Computed values

| Crystal | Symmetry | System | Theory | Remark | Magnetic moment [μB per atom] | lab value |
|---|---|---|---|---|---|---|
| CrP | I41md | on the lattice of VP | HSEsol | - | 0.67 | - |
| NiNbVO6 | P1 | - | r²SCAN | - | 0.22 | - |
| F6 Li1 Rh1 | No. 148 | - | PBEsol | - | 0.25 | - |
| Re3MoSe2Te6 | P3m1 | - | rVV10 | - | 0.13 | - |
| C1 N4 V2 Zr3 | No. 156 | - | HSE06 | - | 0.27 | - |
| Mn4Pd | I4/mmm | - | PBEsol | not the ground state | 0.46 | - |
| Co2Si | Fm-3m | +1% biaxial strain in the (001) plane | PBEsol | doubtful | 0.18 | - |
| Fe5 Rh1 | No. 12 | - | PBEsol | - | 2.21 | - |
| Fe1 In1 Mn2 | No. 216 | - | LDA | not the ground state | 2.02 | - |
| Fe2GaB2 | Cmmm | - | r2SCAN+rVV10 | - | 0.61 | - |
| full-Heusler Co₂FeAl | - | [001] axis strained uniaxially by -3.6% | PBEsol+SOC | - | 1.23 | unstrained Co2FeAl (Fm-3m): saturation moment per atom = 1.175 μB (polycrystal, 10 K, M-H loop) |
| As1 Co1 Pd1 | No. 216 | at the lattice parameters of RuPdAs | HSE06 | - | 0.57 | - |
| ilmenite-type MnNiO₃ | - | - | HSE06 | - | 0.20 | saturation moment per atom = 0.14 μB (ilmenite, approximate, per formula unit) |
| Ag1 Gd1 Te2 | No. 113 | - | r2SCANh | - | 0.00 | - |
| F6 Na1 Ru1 | No. 148 | (0001) plane strained biaxially by +1%, remaining dimensions unchanged | r²SCAN | - | 0.38 | - |
| Mn7 S3 Te4 | No. 44 | at the lattice parameters of Zn₇S₃Te₄ | r2SCAN+rVV10 | - | 2.48 | - |